Tb4PtGa12 (Im-3m): theory against experiment

### Lattice constant a
| source | value | notes |
|---|---|---|
| PBEsol | 8.485 Å | calculated |
| lab | 8.585 Å | - |